{"compound": "ordered InTe₀.₅S₀.₅", "space_group": "Pmn2₁", "system": "-1% uniaxial strain along [001]", "method": "r²SCAN", "a-axis lattice constant [Å]": 4.207, "length of lattice vector b [Å]": 5.252, "lattice parameter c [Å]": 10.94, "mass density [g cm⁻³]": 5.349, "mean NN distance [Å]": 2.616, "min. S–1NN distance [Å]": 2.518}
{"compound": "Li₂Mg₂SbBi", "space_group": "P4mm", "method": "SCAN", "volume [Å^3/atom]": 24.7}
{"compound": "AgMgBr₃", "space_group": "R3̄", "method": "PBEsol+D3(BJ)", "direction-averaged hole mass m_h (harmonic mean) [m₀]": 1.197}
{"compound": "WLiCs₂F₆", "space_group": "Fm3̄m", "method": "r²SCAN", "softest optical mode frequency at q = 0 (negative if unstable) [1/cm]": 31.57}
{"compound": "rock-salt ZrC", "space_group": "Fm-3m", "method": "MS0", "volume [Å^3/atom]": 13.0, "experiment": "volume 12.98 Å³/atom (298 K, diffraction)"}
{"compound": "Sb₄Se₄BrCl₃", "space_group": "P3m1", "system": "-1.2% uniaxial strain along [1-100]", "method": "r2SCAN+D3(BJ)", "average lateral strain [%]": 0.401}
{"compound": "MoW₂Si₆", "space_group": "Fmmm", "method": "PBEsol+DMFT", "largest local d moment surviving at long times in the paramagnet [Bohr magnetons]": 0.000, "largest instantaneous d-shell magnetic moment [Bohr magnetons]": 1.660, "quasi-particle mass in units of the bare band mass": 1.020}
{"compound": "Si₃Se₄", "space_group": "Pbam", "system": "-0.8% uniaxial strain along [010]", "method": "r²SCAN", "energy difference ΔE with respect to the unstrained lattice [meV per atom]": 3.781, "σ (uniaxial, tension positive) [GPa]": -0.918}
{"compound": "Al₆Ag", "space_group": "C2/m", "method": "r2SCAN+SOC", "density of electronic states g(E) within roughly 0.2 eV on either side of the Fermi level [states/eV per atom]": 0.366}
{"compound": "InGaAsBi", "space_group": "P3m1", "method": "r²SCAN", "volume [Å^3/atom]": 30.2}
{"compound": "Ta₂SrBa₃O₉", "space_group": "P3̄m1", "system": "+2% biaxial strain in the (0001) plane", "method": "HSE", "calculated smallest valence-to-conduction band gap at the same k-point [eV]": 4.820}
{"compound": "LaGa", "space_group": "P21/m", "method": "GGA-PBEsol", "density of electronic states g(E) within roughly 0.4 eV on either side of the Fermi level [states/eV per atom]": 1.070}
{"compound": "ScSe", "space_group": "F4̄3m", "method": "SevenNet-0 (machine-learned potential)", "E_form [eV atom⁻¹]": -1.22}
{"compound": "Ta₃Ti₃C₄N₂", "space_group": "P4mm", "method": "PET-OMAD-S (machine-learned potential)", "E_form [eV atom⁻¹]": -1.12}
{"compound": "Ga₃AlN₃As", "space_group": "Cm", "method": "GGA-PBEsol", "volume [Å^3/atom]": 13.6}
{"compound": "GaIrMg", "space_group": "I4mm", "method": "LDA", "softest optical mode frequency at q = 0 (negative if unstable) [1/cm]": 172.0}
{"compound": "V₂Nb", "space_group": "Fd3̄m", "method": "r²SCAN", "softest optical mode frequency at q = 0 (negative if unstable) [1/cm]": 187.4}
{"compound": "GaInSc₃N₅", "space_group": "R3m", "method": "GGA-PBEsol", "remark": "doubtful", "isotropic average of the lattice thermal conductivity tensor at room temperature [W/m·K]": 7.049, "c-axis lattice thermal conductivity at room temperature [W/m·K]": 4.045, "mean phonon thermal conductivity κ_ph at room temperature, excluding phonon-isotope scattering [W/m·K]": 7.071}
{"compound": "SnLi₂GeSe₃S", "space_group": "Cm", "method": "GGA-PBEsol", "direction-averaged optical dielectric constant": 9.388, "n_avg (long-wavelength limit, mean over directions)": 3.064}
{"compound": "VSc₃O₄Cl₄", "space_group": "Fmm2", "method": "MS1", "largest single-site spin moment (m_max) [Bohr magnetons]": 1.856}
{"compound": "BaAuIn3", "space_group": "I4mm", "method": "HSE", "remark": "without LO-TO splitting", "highest Γ-point phonon frequency [1/cm]": 146}
{"compound": "BaSrHf2O6", "space_group": "R3", "system": "at 5 GPa", "method": "r²SCAN", "calculated smallest valence-to-conduction band gap at the same k-point [eV]": 5.277}
{"compound": "GaNiSb", "space_group": "R3̄m", "method": "LDA", "density of electronic states g(E) within roughly 0.2 eV on either side of the Fermi level [states/eV per atom]": 0.427}
{"compound": "GaAl₃Ta₄Zr₄", "space_group": "Amm2", "method": "GGA-PBEsol", "mass density [g cm⁻³]": 9.090, "mean NN distance [Å]": 2.781, "a-axis lattice constant [Å]": 5.475, "length of lattice vector b [Å]": 5.473, "lattice parameter c [Å]": 15.11, "average nearest-neighbor distance at the 8-coordinate Ta site [Å]": 2.768}